Calculated properties

compound  symmetry  case  theory  remark  result  observed
ordered Cd0.75Hg0.25Cl1.25Br0.75  Cm, No. 8  -  MACE-MPA-0+D3(BJ) (machine-learned potential)  -  G_Hill 7.33 GPa; Young's modulus (Voigt–Reuss–Hill average) 19.02 GPa  -
gallium(III) antimonide (GaSb)  -  point defect Cd_Ga, 25% Cd-doped  PBEsol  doubtful  net μ_spin per cell 0.340 μB; largest single-site spin moment (m_max) 0.033 μB  -
Na4ZrCO6(100) surface  C2, No. 5  14.0 Å thin film  PBEsol  doubtful: it includes the strain energy of another functional's geometry  surface formation energy 0.6 J m⁻²  -
SnSi2Ge3(100) surface  I-4m2, No. 119  film thickness: 8.1 Å, termination: H  PBEsol  -  centre-to-centre vertical distance between the film's highest and lowest atoms other than hydrogen 6.215 angstrom; shortest distance between non-H atoms 2.389 angstrom  -
Mg2AsI  P3m1, No. 156  point defect Al_Mg (3-fold site), ε_biaxial = -0.75%, strain plane (0001) in the ordered-cell basis, doping level 1/18  PET-MAD-S 1.6 (machine-learned potential)  -  substitutional energy 0.3 eV  -
ordered Sn0.25Ge0.75  R3m, No. 160  -  SevenNet-l3i5 (machine-learned potential)  -  mean atomic volume 26 Å^3/atom  -
lanthanum oxytelluride (La2O2Te)  I4/mmm, No. 139  (101) slab, 7.9 Å thin film  HSE06  -  calculated bandgap 2.1 eV  -
ordered In0.5Al0.5As0.5Sb0.5(11-20) surface  P3m1, No. 156  8.6 Å thin film  LDA  -  calculated bandgap 1.1 eV  -
KNa2AsO4(100) surface  I-42m, No. 121  11.5 Å thin film  r²SCAN+D3(BJ)-ATM  doubtful: it includes the strain energy of another functional's geometry  surface formation energy 0.7 J m⁻²  -
ε-tungsten semicarbide  -  point defect H_i^{×}, 27-atom simulation cell  SCAN  -  average DOS within approximately ±0.4 eV of the Fermi level 0.516 states/eV per atom  -
alpha-gallia(0001) surface  R-3c, No. 167  9.0 Å thin film  PBE+D3  -  valence band maximum below the vacuum level 6.9 eV  -
MgCdZnO3  P3m1  (11-20) surface, 9.4 Å film  PBE  -  EA 4.3 eV  -
Fe2SbAsS2(010) surface  P-1, No. 2  5.4 Å thin film  MACE-MPA-0 (machine-learned potential)  -  surface formation energy 0.7 J m⁻²  -
copper chromium disulfide (CuCrS2)  R3m, No. 160  point defect Cu_S^{×} (4-fold site), 28-atom simulation cell  PBEsol  -  calculated gap between the highest occupied and lowest unoccupied levels 0.000 eV  -
alpha-elemental iron(001) surface  -  9.9 Å thin film  PBE+rVV10L  -  average DOS within approximately ±0.2 eV of the Fermi level 1.158 states/eV per atom; spin polarization near the Fermi level -15.68 %; largest single-site spin moment (m_max) 2.954 μB  -
HfV2C3  Immm  -  PBEsol  -  mean atomic volume 10 Å^3/atom  -
Ga2AlP2Sb  P3m1, No. 156  point defect Sb_i^{×}, 24-atom supercell, elemental reference states  RPBE  doubtful: it includes the strain energy of another functional's geometry  formation energy 4.1 eV  -
Be5CdO6  Cm  neutral O vacancy (site 5 of 6), 36-atom cell  PBEsol  -  calculated width of the largest electronic gap close to E_F 2.747 eV; calculated gap between the highest occupied and lowest unoccupied levels 2.747 eV  -
diamond-cubic Ge  Fd-3m  (111) surface, 13.1 Å film, hydrogen-capped  r2SCAN  doubtful: it includes the strain energy of another functional's geometry  surface formation energy with respect to the bulk and H2 molecules 0.315 J m⁻²  -
ordered In0.5Al0.5P(100) surface  P-4m2, No. 115  6.0 Å thin film  PBEsol  -  valence band maximum below the vacuum level 5.3 eV  -
Li2AlGaI8  I-42m  -  PBE+D3  -  calculated bandgap 0.0 eV  -
LiAgTaNbO6  C2, No. 5  point defect Nb_i^{×}, 30-atom supercell, elemental reference states  PBE  -  formation energy 1.9 eV  -
LaRh3B  Pm-3m  O substituting for B, 25% O  LAK  doubtful  average DOS within approximately ±0.4 eV of the Fermi level 0.693 states/eV per atom  -
NbMnP  Pnma, No. 62  -  PBE  -  unit-cell parameter a 6.167 angstrom; b-axis lattice constant 3.575 angstrom; length of lattice vector c 7.149 angstrom; mass density 7.534 g/cm³; ⟨d_NN⟩ 2.393 angstrom; shortest interatomic distance 2.293 angstrom  a = 6.166, b = 3.533, c = 7.22 Å (orthorhombic Pnma, 9 K, Pnma setting, diffraction, on the paper's own axes)
moncheite (platinum ditelluride)  -  (10-10) slab, 3.5 Å thin film  PBE  doubtful: it includes the strain energy of another functional's geometry  surface formation energy 0.2 J m⁻²  -
MnSbSe2I  C2/m, No. 12  -  PBE  -  calculated bandgap 0.4 eV  -
IrCu3Al5(010) surface  Imm2, No. 44  19.5 Å thin film  PBEsol  doubtful: the k-mesh, or the interpolation on it, may be too coarse  average DOS within approximately ±0.2 eV of the Fermi level 0.369 states/eV per atom  -
L10 MnGa(110) surface  P4/mmm, No. 123  9.6 Å thin film  AM05  -  work function φ 4.4 eV  -
Al2PN  P-4m2  -  PBE  -  mean atomic volume 15 Å^3/atom  -
O3-type sodium thiochromite(11-20) surface  -  8.8 Å thin film  PBEsol  -  largest single-site spin moment (m_max) 2.708 μB  -
ordered Si1.5Ge1.5N4  R-3m, No. 166  -  SevenNet-0 (machine-learned potential)  -  G_Hill 158.5 GPa; Young's modulus (Voigt–Reuss–Hill average) 400.1 GPa; highest Gamma-point phonon wavenumber of the calculated cell 846.0 cm^-1; E_mix (ref. Ge3N4 and Si3N4, both Fd-3m) 76.16 meV per atom  -
LiAlO2  P41212  neutral Al interstitial, 32-atom cell  HSE06@PBE  doubtful  calculated width of the largest electronic gap close to E_F 2.062 eV  -